rev-vdW-DF2 predicts that TaSe2 (P-6m2) (+3% biaxial strain in the (0001) plane) has an average volume per atom of 22.8 Å^3/atom. Experimentally, unstrained TaSe2 (P63/mmc) has a volume of 21.58 Å³/atom (diffraction).
PBEsol+SOC predicts that hcp Ni (P63/mmc) (+3% uniaxial strain along [0001], other dimensions held) has a net magnetization of 0.62 μB/atom. Measurements on unstrained Ni (Fm-3m) find a saturation moment per atom of 0.6 μB (bulk value).
hybrid DFT (HSE06) gives Ag2 F8 U1 (I4/mmm, #139) a theoretical direct gap E_g,dir of 2.939 eV.
PET-MAD-S 1.6 (machine-learned potential) predicts that B2 RhAl (Pm-3m, #221) (-1% biaxial strain in the (110) plane) has a strain energy E_s of 3.044 meV/atom and a mean in-plane stress σ_∥ (positive = tensile) of -3.783 GPa.
hybrid DFT (HSE06) predicts that Mo4CoRh (F-43m) has a net magnetization of 0.30 μB/atom.
DFT (PBEsol) gives Al1 As6 B1 Ga4 (P3m1, #156) (-2% biaxial strain in the (11-20) plane) an average volume per atom of 20.9 Å^3/atom.
LAK gives Cu2Al (I4/mmm) (on the lattice of Ni2Al) a theoretical E_g of 0.00 eV.
SevenNet-l3i5+D3(BJ) (machine-learned potential) gives nevskite (BiSe) (+0.75% uniaxial strain along [1-100]) an average volume per atom of 29.2 Å^3/atom. In the lab, unstrained BiSe (Fm-3m) shows a volume of 26.87 Å³/atom (diffraction).
DFT (r2SCAN) gives ordered CuSn1.5Ge0.5Te3 (C2/m, #12) a ρ of 6.872 g/cm3, an average nearest-neighbor distance of 2.892 Å, an a-axis lattice constant of 18.38 Å, a lattice constant b of 4.228 Å, a length of lattice vector c of 8.455 Å and a conventional unit cell angle β of 103.5 degrees.
Stillinger-Weber (force field) gives Cd5Hg3S8 (P3m1) (+0.8% biaxial strain in the (11-20) plane) an average volume per atom of 25.2 Å^3/atom.
DFT (r2SCAN) gives Cu1 Ni1 Rh8 (P4/mmm, #123) (at 16 GPa) a reflectance at 589 nm of 81.90 %, an optical constant n at 589 nm of 2.111, an optical constant n at 193 nm of 0.812 and an optical extinction coefficient at a wavelength of 193 nm of 2.134.
DFT (r2SCAN) predicts that ScB6As7 (R3) has an elastic stiffness c13 of 68.81 GPa, an elastic stiffness c33 of 249.2 GPa, an elastic stiffness c44 of 51.60 GPa, a Poisson's ratio (Voigt–Reuss–Hill average) of 0.278, a speed of sound (longitudinal, polycrystalline) of 6.259 km/s and an isotropic aggregate V_S of 3.471 km/s.
SCAN+rVV10 predicts that Mo2 Nb1 Se4 Te2 (P-6m2, #187) has an average DOS within approximately ±0.2 eV of the Fermi level of 0.232 states/eV per atom, a spin polarisation near the Fermi level of -3.62 % and a maximum atom-resolved spin moment of 0.378 μ_B.
N12 gives Ag3 Au3 Co1 In5 (P3m1, #156) an average DOS within approximately ±0.4 eV of the Fermi level of 0.628 states/eV per atom, a spin polarisation near the Fermi level of -37.45 % and a maximum atom-resolved spin moment of 1.491 μ_B.
DFT (r2SCAN) gives Cr1 Si2 (P4/mmm, #123) (remark: not the ground state) an average volume per atom of 13.6 Å^3/atom. Measurements on Cr1 Si2 (P6422) find a volume of 12.02 Å³/atom (diffraction).
DFT (r2SCAN) gives Pb2 S1 Sn1 Sr1 Te3 (Pm, #6) (-1% uniaxial strain along [100]) a theoretical E_g of 0.90 eV.